Calculated properties

Task: estimate the r²SCAN result for CsGeTaS5 (P-1) (at 1 GPa).
Answer: a 7.029 Å, length of lattice vector b 7.156 Å, lattice constant c 9.199 Å, density 4.392 g/cc, mean NN distance 2.411 Å and shortest bond length from S to its first coordination sphere 2.188 Å
Experimentally, CsGeTaS5 (P-1) has a = 7.012, b = 7.202, c = 9.267 Å (cell quoted from ICSD entry 417875, on the paper's own axes). Experimentally, CsGeTaS5 (triclinic, P-1) at ambient pressure has a density of 4.363 g/cm³ (calculated from X-ray cell).

Q: What does r²SCAN give for W$_2$Fe$_6$SiGe$_3$ (I4mm) (+2.4% biaxial strain in the (001) plane)?
A: The a is 4.022 Å, the lattice constant c is 17.89 Å, the density is 10.89 g/cc, the mean NN distance is 2.452 Å, the shortest bond length from Ge to its first coordination sphere is 2.399 Å and the longest Ge–neighbour distance in the first coordination sphere is 2.487 Å.

Q: What does r²SCAN give for Sc$_3$NiZn$_2$ (P$\bar{3}$m1) (at 3 GPa)?
A: The a is 4.574 Å, the lattice constant c is 5.623 Å, the density is 5.285 g/cc, the mean NN distance is 2.782 Å, the shortest bond length from Zn to its first coordination sphere is 2.784 Å and the longest Zn–neighbour distance in the first coordination sphere is 3.271 Å.

Task: estimate the HSE06+D3 result for CO$_2$ (P4$_2$/mnm) (at 1 GPa) (remark: doubtful: two programs disagree under rVV10).
Answer: a 4.187 Å and relative volume change -9.597 %

Q: What does PBEsol give for Pu$_3$Sn (P4mm)?
A: The a is 4.533 Å, the lattice constant c is 4.573 Å, the density is 15.04 g/cc, the mean NN distance is 3.166 Å, the shortest bond length from Pu to its first coordination sphere is 3.154 Å and the longest Pu–neighbour distance in the first coordination sphere is 3.286 Å.

Task: estimate the r²SCAN result for Sn$_7$Si$_2$C$_3$ (P3m1) (at 4 GPa).
Answer: a 3.254 Å, lattice constant c 26.22 Å, density 6.377 g/cc, mean NN distance 2.329 Å, shortest bond length from Sn to its first coordination sphere 2.083 Å and longest Sn–neighbour distance in the first coordination sphere 3.619 Å

Q: What does PBEsol give for Cs$_2$MnF$_6$ (P$\bar{3}$m1) (-2% biaxial strain in the (0001) plane)?
A: The a is 5.939 Å, the lattice constant c is 5.099 Å, the density is 4.635 g/cc, the mean NN distance is 2.086 Å, the shortest bond length from Cs to its first coordination sphere is 3.020 Å and the longest Cs–neighbour distance in the first coordination sphere is 3.212 Å.
Experiment gives unstrained Cs2MnF6 (K2PtCl6 type, Fm-3m) a density of 4.068 g/cm³ (X-ray density).

Q: What does r²SCAN+D3(BJ) give for C$_{11}$H$_7$N (P2$_1$) (+0.75% biaxial strain in the (001) plane)?
A: The a is 3.881 Å, the length of lattice vector b is 13.61 Å, the lattice constant c is 7.257 Å, the density is 1.347 g/cc, the mean NN distance is 1.141 Å and the shortest bond length from H to its first coordination sphere is 1.082 Å.

Q: What does HSE06+D3 give for C$_6$H$_6$AlIO$_2$ (P$\bar{1}$)?
A: The a is 5.269 Å, the length of lattice vector b is 7.722 Å, the lattice constant c is 10.18 Å, the density is 2.203 g/cc, the mean NN distance is 1.200 Å and the shortest bond length from Al to its first coordination sphere is 1.704 Å.

Q: What does HSE06 give for Ba$_2$Pb$_4$HfO$_8$ (I4/mmm) (at 9 GPa)?
A: The a is 7.157 Å, the lattice constant c is 10.15 Å, the density is 9.003 g/cc, the mean NN distance is 2.327 Å, the shortest bond length from O to its first coordination sphere is 2.080 Å and the longest O–neighbour distance in the first coordination sphere is 2.538 Å.

Q: What does r²SCAN+D3(BJ) give for C18H16N2O4 (P-1) (at 4.5 GPa)?
A: The a is 5.554 Å, the length of lattice vector b is 7.092 Å, the lattice constant c is 8.307 Å, the density is 1.741 g/cc, the mean NN distance is 1.124 Å and the shortest bond length from H to its first coordination sphere is 1.076 Å.
As measured, C18H16N2O4 (P-1) has a = 5.741, b = 8.219, c = 8.838 Å (single crystal, 293 K, single-crystal X-ray diffraction, on the paper's own axes).

Q: What does r²SCAN give for Li$_2$CuSbS$_4$ (Pc) (-2% biaxial strain in the (001) plane)?
A: The a is 6.245 Å, the length of lattice vector b is 6.559 Å, the lattice constant c is 10.17 Å, the density is 3.304 g/cc, the mean NN distance is 2.323 Å and the shortest bond length from S to its first coordination sphere is 2.270 Å.